DFT results

With DFT (r2SCAN), we obtain for Ba3Sc2Cu2O5S2 (I4/mmm) (-0.75% uniaxial deformation along [001]) a theoretical min. direct gap of 2.009 eV. In the lab, unstrained Ba3Sc2Cu2O5S2 (I4/mmm) shows a band gap of 3.27 eV (powder, diffuse reflectance).
With MS-PBEl, we obtain for Nb4Au3 (P6/mmm) (on the lattice of Nb4Cu3) a theoretical Eg of 0.00 eV.
With DFT-PBEsol, we obtain for Ag2InSn (Amm2) a mean density of states in a window of roughly ±0.2 eV centred on EF of 0.323 states/eV per atom, a ⟨vF⟩ of 9.838 10⁵ m/s, a Voigt–Reuss–Hill shear modulus of 18.92 GPa, an isotropic Young's modulus in the Voigt–Reuss–Hill (VRH) scheme of 52.25 GPa, a direction-averaged ωp of 6.850 eV and a direction-averaged resistivity scaling figure of merit (ρ0λ) of 11.91 10⁻¹⁶ Ω m².
With DFT-PBEsol, we obtain for ordered Cd0.5Hg0.25Zn0.25Se0.75S0.25 (Pmm2) ((001) biaxial strain, ε = -1.2%) (remark: without LO-TO splitting) a highest-frequency Γ mode without LO–TO splitting of 270 cm^-1.
With HSE03, we obtain for CrB3 (R-3m) a theoretical Eg of 0.00 eV.
Calculations on SrLa2CSn (P4/mmm) with DFT-PBEsol yield a volume per atom of 27.8 Å³ per atom.
Calculations on Ge2N2O (Cmc21) (+2% uniaxial deformation along [010]) with HISS yield a theoretical min. direct gap of 5.462 eV.
With MACE-MPA-0 (machine-learned potential), we obtain for Na2BaPtO4 (I-4m2) (remark: without LO-TO splitting) a highest-frequency Γ mode without LO–TO splitting of 607 cm^-1.